DFT results

- W2TiSe6 in R-3: HSE06 theoretical band gap 0.0 eV
- sinoite (disilicon dinitride oxide), -2% (001) biaxial strain: GW (G₀W₀@PBE) theoretical band gap 7.5 eV
- ordered MgS0.5Se0.5 in P-4m2, +1% (001) biaxial strain: HSE06 theoretical band gap 3.8 eV
- ordered Sc0.5Al0.5BN2 in P-42m: PBEsol theoretical band gap 2.0 eV
- PbSn2SiO8 in I-4m2: HSE06@PBE theoretical band gap 1.8 eV
- cubic PTO in Pm-3m: GW (G₀W₀@PBE) theoretical band gap 2.8 eV
- AuInTeSe in R3m, on the lattice of AuBiTeSe: PBEsol theoretical band gap 0.0 eV
- ordered Ge0.5Si0.5C in P63mc: GW (G₀W₀@PBE) theoretical band gap 3.1 eV
- ordered Mg0.5Zn0.5O in P3m1, +1% (0001) biaxial strain: GW (G₀W₀@PBE) theoretical band gap 3.1 eV [experimental value: Mg0.5Zn0.5O (alloy): band gap 4.5 eV (film, metastable solid solution)]
- rock-salt lead(II) telluride, uniaxial strain ∥ [111]: +1.5%: GW (G₀W₀@PBE) theoretical band gap 1.0 eV [experimental value: unstrained PbTe (cubic, Fm-3m): band gap 0.29 eV (300 K)]
- Mo3S4Te2, isolated sheet, uniaxial Δa/a0 = +1.6% at fixed transverse dimensions, with a the shortest lattice vector: GLLB-SC theoretical band gap 1.9 eV
- ordered PtCoGe0.5Si1.5 in Pm: PBE theoretical band gap 0.0 eV
- RuGe in Pm-3m, uniaxial strain ∥ [001]: -1.2%: PBEsol theoretical band gap 0.0 eV [experimental value: unstrained RuGe (B20 cubic, P213): band gap 0.15 eV (ceramic, electrical resistivity)]
- rock-salt sodium fluoride: HSEsol+SOC theoretical band gap 8.4 eV [experimental value: band gap 11.5 eV]
- ordered GaP0.5As0.5 in P3m1: LDA theoretical band gap 0.8 eV [experimental value: GaP0.5As0.5 (alloy, F-43m): band gap 2.0 eV (300 K)]
- Sn2CuAgNi4 in R-3m: LDA (VWN) theoretical band gap 0.0 eV
- Sc2GeSb2Se7 in P-3m1, ε_biax = +1.5% in the (0001) plane, all other strains zero: HSE06 theoretical band gap 0.8 eV
- In2GaAlO6 in R3: rSCAN theoretical band gap 2.8 eV
- α-germanium monoselenide: HSE06 theoretical band gap 1.4 eV [experimental value: band gap 1.08 eV (indirect)]
- TiNbCu4 in F-43m, +1% biaxial strain in the (001) plane: PBE theoretical band gap 0.0 eV
- CdAl13Co2 in Amm2, +1% (001) biaxial strain: rSCAN theoretical band gap 0.0 eV
- Mn2PCl in P3m1, FM: r2SCAN theoretical band gap 0.0 eV
- ordered SrZr0.5Ti0.5O3 in P4mm, constrained to the Ba2ZrTiO6 lattice: HSE06 theoretical band gap 4.1 eV
- molybdenum (Mo) in Im-3m, -0.75% (001) biaxial strain: RPBE theoretical band gap 0.0 eV [experimental value: unstrained Mo (Im-3m): band gap 0 eV (a metal, no gap)]